{"formula": "SnGeSSe3", "sg": "P21/m", "case": "+4.5% biaxial strain in the (100) plane", "xc": "r2SCAN+D3(BJ)", "atomic volume [Å^3/atom]": 24.9}
{"formula": "VFe", "sg": "No. 74", "xc": "SevenNet-0 (machine-learned potential)", "atomic volume [Å^3/atom]": 11.8, "experiment": "VFe (Pm-3m): volume 12.32 Å³/atom (diffraction)"}
{"formula": "Ag3PO4", "sg": "P-43m", "xc": "vdW-DF2", "atomic volume [Å^3/atom]": 15.9, "experiment": "Ag3PO4 (P-43n): volume 13.68 Å³/atom (diffraction)"}
{"formula": "IrRe3", "sg": "Pm-3m", "xc": "SOGGA", "atomic volume [Å^3/atom]": 14.3}
{"formula": "Sc2AuAg", "sg": "No. 51", "xc": "PET-OMAD-S (machine-learned potential)", "atomic volume [Å^3/atom]": 19.5}
{"formula": "TaTi2Se4Te2", "sg": "No. 156", "xc": "SCAN+rVV10", "atomic volume [Å^3/atom]": 24.7}
{"formula": "CdSiN2", "sg": "No. 166", "xc": "r2SCAN meta-GGA", "atomic volume [Å^3/atom]": 15.6}
{"formula": "defect chalcopyrite CdAl2Te4", "xc": "PET-MAD-S 1.6 (machine-learned potential)", "atomic volume [Å^3/atom]": 32.9}
{"formula": "Pt6ZnSb", "sg": "No. 123", "case": "+2.4% biaxial strain in the (001) plane", "xc": "PET-OMat-S (machine-learned potential)", "atomic volume [Å^3/atom]": 16.2}
{"formula": "Ni3Cu2Zn3", "sg": "No. 71", "case": "+3% biaxial strain in the (001) plane", "xc": "DFT (PBEsol)", "atomic volume [Å^3/atom]": 12.0}
{"formula": "W2RuCu", "sg": "No. 123", "xc": "DFT (PBEsol)", "atomic volume [Å^3/atom]": 14.0}
{"formula": "Pb2HgSSe2", "sg": "No. 36", "xc": "MACE-MPA-0 (machine-learned potential)", "atomic volume [Å^3/atom]": 29.2}
{"formula": "CsScSe2", "sg": "No. 15", "xc": "DFT (PBEsol)", "atomic volume [Å^3/atom]": 37.4}
{"formula": "PtCuGaIn", "sg": "No. 216", "xc": "DFT-LDA", "atomic volume [Å^3/atom]": 15.1}
{"formula": "Ca4Ag3Ge", "sg": "No. 166", "xc": "DFT (PBEsol)", "atomic volume [Å^3/atom]": 23.7}
{"formula": "Y4HfRh5", "sg": "P4/mmm", "case": "+0.5% uniaxial strain along [001]", "xc": "r2SCAN meta-GGA", "atomic volume [Å^3/atom]": 19.4}